DFT results

Within GGA-PBE, K₃CO₃F (No. 167) is found to have a theoretical smallest valence-to-conduction band gap at the same k-point of 3.896 eV.
spinel trisilicon tetranitride was studied in GFN1-xTB (tight binding), where its theoretical smallest valence-to-conduction band gap at the same k-point equals 4.548 eV. Experiment gives it a band gap of 4.8 eV (cubic spinel, powder, soft X-ray absorption and emission spectroscopy).
Within r²SCAN, GaAlYLaO₆ (No. 146) ((0001) biaxial strain, ε = -3%) is found to have a theoretical smallest valence-to-conduction band gap at the same k-point of 5.558 eV.
Within vdW-DF-C09, AlB3N4 (Pmm2) (at 3 GPa) is found to have a theoretical smallest valence-to-conduction band gap at the same k-point of 2.606 eV.
zinc-blende ZnTe was studied in rev-vdW-DF2, where its theoretical smallest valence-to-conduction band gap at the same k-point equals 1.048 eV. Experimentally, it has a band gap of 2.25 eV (zinc blende).
Ca₂BaPAs (No. 99) ((100) biaxial strain, ε = -1.6%) was studied in PBE+D3, where its theoretical smallest valence-to-conduction band gap at the same k-point equals 1.799 eV.
An isolated sheet of ZrHfS₂Se₂ was studied in HSE06@PBE, where its theoretical smallest valence-to-conduction band gap at the same k-point equals 1.594 eV.
Ge₃Si₃N₈ (No. 44) was studied in GGA-PBE, where its theoretical smallest valence-to-conduction band gap at the same k-point equals 2.103 eV.